{"compound": "CaB6", "space_group": "Pm-3m", "method": "r²SCAN", "volume per atom [Å^3/atom]": 10.1, "experiment": "volume 10.21 Å³/atom (diffraction)"}
{"compound": "Al2GaB3N6", "space_group": "Cm", "method": "PBEsol", "volume per atom [Å^3/atom]": 8.3}
{"compound": "cuprite-type Ag2O", "method": "r²SCAN", "volume per atom [Å^3/atom]": 17.9, "experiment": "volume 17.50 Å³/atom (diffraction)"}
{"compound": "Cs4NCl", "space_group": "P-43m", "method": "MACE-MPA-0 (machine-learned potential)", "volume per atom [Å^3/atom]": 60.2}